According to PET-OMat-S (machine-learned potential), MoPb₂ (P6₂22) has a formation energy per atom of 0.74 eV per atom.
At the GLLB-SC level, ordered In₀.₈Ga₀.₂P (Imm2) (-1.5% uniaxial strain along [001]) shows a calculated lowest direct band-gap energy E_dir of 1.645 eV. As measured, unstrained In0.8Ga0.2P (alloy, F-43m) has a band gap of 1.54 eV (single crystal, 300 K, direct, absorption).
According to r²SCAN0, InSe (Pnnm) has a calculated electronic band gap of 1.71 eV. In the lab, InSe (γ, R3m) shows a band gap of 1.25 eV (single crystal, 298 K, PL peak energy, exfoliated multilayer flake about 20 nm thick, photoluminescence).
According to GGA-PBEsol, TiZrO4 (R-3m) has a calculated lowest direct band-gap energy E_dir of 1.803 eV. When TiZrO4 (alloy, Pbcn) is measured, the band gap is 3.65 eV (diffuse reflectance at room temperature).
According to GGA-PBEsol, In₂CuSn (Pm) has a density of states within about 0.2 eV of the Fermi energy of 0.363 states/eV per atom and a Fermi velocity averaged over the Fermi surface of 8.915 10⁵ m/s.
According to rev-vdW-DF2, SiSbCl (P3m1) has an average volume per atom of 25.3 Å3/atom.
According to GGA-PBEsol, ordered Hg₀.₂₅Zn₀.₇₅S (Pm) has a calculated lowest direct band-gap energy E_dir of 1.090 eV.
According to DFT-LDA, Cu2InAlO4 (P-3m1) has an average volume per atom of 11.4 Å3/atom.
At the PBE+D3(BJ) level, WAsI (P-6m2) (at 2 GPa) shows a lattice constant a of 3.327 angstrom, a length of lattice vector c of 12.63 angstrom, a crystal density of 10.58 g/cm³, a mean nearest-neighbor separation of 2.665 angstrom, a shortest center-to-vertex distance in the I coordination polyhedron of 2.785 angstrom and a maximum first-shell I–neighbour separation r_max of 2.785 angstrom.
According to GGA-PBEsol, HfZr2CN2 (P3m1) has a formation energy per atom of -1.67 eV per atom.
According to PET-OMat-S (machine-learned potential), PdNi₃Ge₄ (Pm) (-2.4% biaxial strain in the (010) plane) has an E_strained − E_unstrained of 4.776 meV/atom and an average in-plane normal stress (+ tensile, − compressive) of -2.172 GPa.
According to GGA-PBE, SrSnO₃ (P3m1) has an average volume per atom of 14.2 Å3/atom. Experimentally, SrSnO3 (Pnma) has a volume of 13.13 Å³/atom (diffraction).